Simulation summary

crystal, symmetry, method, theoretical bandgap [eV], observed
GaPO4, Imma, r2SCAN, 4.88, GaPO4 (P3121): band gap = 7.1 eV
2H-lead(II) iodide, P-3m1, DD-r2SCANH with spin-orbit coupling, 2.44, band gap = 2.5 eV